Computed values

[SCAN] Cd₃Ga₃Sb₃Se₂S (Cm) (remark: doubtful: it includes the strain energy of another functional's geometry): mixing energy relative to CdGaSbSe and CdGaSbS in the R3m structure = 0.149 meV atom⁻¹
[SCAN+rVV10] HfVF₆ (Fm3̄m): magnetization M = 0.4 μB/atom
[r2SCAN] AuAlS2 (P2/c), +2.25% uniaxial strain along [001], other dimensions held: calculated direct gap E_g,dir = 1.869 eV
[PET-OMAD-S (machine-learned potential)] CdHgZn3S5 (Imm2): atomic volume = 21 A^3/atom
[PBEsol] In₄P₃As (P3m1), uniaxial strain ε = +0.8% along [0001]: strain energy = 0.561 meV atom⁻¹, longitudinal stress in uniaxial tension (+) or compression (−) = 0.865 GPa
[rVV10] WMo₃S₄Se₂Te₂ (P3m1): lowest zone-center optical phonon frequency (negative if imaginary) = 15.77 cm-1
[r²SCAN+rVV10] TiRh₂Al (P4/mmm): E_form = -1.0 eV per atom
[PBEsol] BaAg2TiF8 (P2/m): atomic volume = 16 A^3/atom
[r2SCAN] Rb₂CuBr₃Cl (Amm2) (remark: not the ground state; without LO-TO splitting): highest phonon wavenumber at q = 0 (without LO–TO splitting) = 271 cm-1
[rVV10] LaPtAlSi₂ (I4mm): electronic density of states near the Fermi level (within about 0.2 eV) = 0.379 states/eV per atom
[r2SCAN] AgAu₃In₈ (Pm3̄m): E_form = -0.2 eV per atom
[vdW-DF-cx] BaZnInGa₂ (Imm2): atomic volume = 24 A^3/atom
[r2SCAN] MgH₄O₂I₂ (C2/m): lowest zone-center optical phonon frequency (negative if imaginary) = 36.83 cm-1, average high-frequency dielectric constant = 2.829, n_avg (long-wavelength limit, mean over directions) = 1.682
[rVV10] Ga₂PbBr₆ (R3), (0001) plane strained biaxially by -4.5%: lowest zone-center optical phonon frequency (negative if imaginary) = 21.54 cm-1
[HSE06] chalcopyrite ZnSnSb₂, (110) plane strained biaxially by +1.5%: calculated band gap E_g = 0.3 eV [experiment: unstrained ZnSnSb2 (I-42d): band gap 0.4 eV]
[HSE06] LaBiAl₂O₆ (Imm2), uniaxial strain ε = -1.5% along [100] (remark: without LO-TO splitting): highest phonon wavenumber at q = 0 (without LO–TO splitting) = 781 cm-1